DFT results

titanium niobium silicide TiNbSi₂ in #47, ε_[010] = +1.5%, uniaxial by LDA => longest distance from Nb to its first shell of neighbours 2.908 Å, mean transverse strain -0.681 %
CrNbN2 in P-6m2 by optB88-vdW => density of states within about 0.2 eV of the Fermi level 0.662 states/eV per atom, mean Fermi velocity 2.134 10⁵ m/s, spin polarisation near the Fermi level 61.06 %, largest spin moment on one atom 0.715 μB
Mg4Zn3O7 in R-3m, R-3m order with 43% unlike pairs by rigid-ion Morse (force field) => volume 9 Å³/atom
D022 titanium trialuminide, at a pressure of 4.5 GPa by EAM (force field) (remark: doubtful: it relaxed to a cell whose proportions differ from the given one's by over 8%; without LO-TO splitting) => top optical phonon 418 cm-1
MnP-type iridium monosilicide by PBE => energy of formation -0.7 eV/atom; vs experiment: formation enthalpy = -127.6 kJ/mol (powder, high-temperature mixing calorimetry)
Ta₂WCN₂ in #38, ε_[010] = +1.5%, uniaxial by PBE => volume 12 Å³/atom
Hf2S2SeTe in P3m1, +2.4% biaxial strain in the (0001) plane by LDA => energy relative to the unstrained cell 10.99 meV/atom, mean in-plane stress, positive in tension 3.041 GPa
magnesium lead selenide MgPbSe₂ in #156 by PET-OMat-S (machine-learned potential) => energy of formation -0.8 eV/atom